First-principles data

r²SCAN run on Ba₂F₃₄Mg₁₁Sb₂Tl₂ [P1̄] finished: computed band gap = 5.3 eV
r2SCAN+D4 run on Ta2Nb2C3S2 [P-3m1] finished: net moment = 0.0 μB/atom
r²SCAN run on N₃ReW₄ [P3m1], (0001) surface finished: surface energy = 2.1 J/m2
HSE run on GeN₄Si₂ [Cc] finished: computed least direct gap = 5.33 eV, computed band gap with spin-orbit coupling = 5.24 eV
r²SCAN run on CRe₂Ta₃W [Fd3̄m] finished: energy of formation = -0.3 eV/atom
r2SCANh run on iron(III) niobate [P4̄2₁m] finished: computed least direct gap = 3.12 eV, computed band gap with spin-orbit coupling = 3.08 eV, density = 5.35 g/cm³, energy above competing phases = 24 meV/atom; vs expt.: FeNbO4 (phase not stated): optical gap = 2.05 eV (indirect, photoelectrolysis quantum efficiency); FeNbO4 (alloy, Pbcn): band gap = 2.08 eV (photoelectrochemical spectral response)
r2SCAN+rVV10 run on KTlSe [P21/m] finished: volume = 34 Å³/atom
r²SCAN run on K2MgFe(CN)6 [P21/c] finished: volume = 16 Å³/atom; vs expt.: volume = 15.98 Å³/atom (298 K, diffraction)
AMSET without the carriers' screening of phonons (r2SCAN's bands fitted to HSE06's, with spin-orbit coupling) run on Ca₆N₂PbSe [Fm3̄m], temperature: 600, bands: hse06, carriers: holes, doping: 19 finished: Seebeck coefficient with 10¹⁹ holes per cm³ at 600 K by AMSET = 242 μV/K, peak power factor with holes at 600 K by AMSET = 5.0 μW/(cm K²), peak power factor with holes at 600 K by AMSET along the best axis = 5.0 μW/(cm K²), ratio of the best axis's peak power factor with holes at 600 K by AMSET to the worst axis's at that doping = 1.0, peak figure of merit with holes at 600 K for an assumed lattice = 0.25
HSE run on zircon-type yttrium phosphate finished: computed band gap = 7.9 eV; vs expt.: optical gap = 8.55 eV (powder, 7 K, exciton peak in VUV luminescence excitation spectrum)
r²SCAN run on Zr2Ti2Nb5Pb [P4/mmm] finished: shear modulus = 27.6 GPa, Young's modulus = 77.4 GPa
r²SCAN run on Hf₆N₇Nb [R3̄] finished: logarithmic mean energy of the phonons that couple in r2SCAN = 18.6 meV, London penetration depth without defects in r2SCAN = 47 nm, coherence length without defects in r2SCAN = 24 nm, spread of the superconducting gap over the Fermi surface in r2SCAN = 34 %, product of λ and the phonons' mean square energy in r2SCAN = 1204 meV²